Calculated properties

Crystal, Symmetry, System, measured, Method, Remark, Result
CaSnN2, "P63/mmc, hexagonal", -, CaSnN2 (R-3m): band gap 2.3 eV (UV-vis diffuse reflectance), HSE06, -, theoretical electronic band gap 2.77 eV
NaBC, "P-6m2, hexagonal", -, -, r2SCAN, -, ρ_calc 2.68 g cm⁻³; ΔE vs. competing phases 26 meV atom⁻¹; atomization energy per atom 5.07 eV/atom
Gd4LuSc3O12, "P-1, triclinic", -, -, r2SCAN, the magnetic order is undecided, largest local moment 6.84 Bohr magnetons; Js 0.00 T; E(lowest non-FM order) − E(FM) -3 meV per magnetic atom
B2AsP, "Pmc21, orthorhombic", -, -, r2SCAN, -, magnetization M 0.00 μB/atom
CmSi62P, "R3m, rhombohedral", -, -, HSE06, -, theoretical electronic band gap 0.79 eV
CaGe2O5, P-1, interstitial H, -, "r2SCAN, against HSE06's band edges", -, donor depth below Ec 0.45 eV; acceptor ionization energy ΔEA from the valence band edge 4.17 eV; depth ΔE of the deepest defect level from the closer of Ec and Ev 0.45 eV; formation energy of H_i⁺ at the VBM relative to H2 gas -2.04 eV
Ru2RhGe3, "P212121, orthorhombic", -, -, r2SCAN, -, bulk modulus B 163 GPa
W2Co, "P42/mnm, tetragonal", (001) surface, -, r2SCAN, -, work function Φ 4.44 eV
Pb3Ti2O7, "Pmm2, orthorhombic", -, -, r2SCAN+rVV10, -, average volume per atom 14.0 Å³/atom
CdZnO2, Pna21, -, -, "the study of doping limits (r2SCAN, against HSE06's band edges)", -, EF − EV at the p-type doping limit 0.20 eV; E_CBM − E_pin for n-type doping -2.03 eV
La3Co, "Pnma, orthorhombic", -, -, r2SCAN, -, average volume per atom 29.9 Å³/atom
zircon-type ScAsO4, I41/amd, -, -, HSE06, -, theoretical minimum vertical gap between the valence and conduction bands 5.99 eV; theoretical Eg^SOC 5.99 eV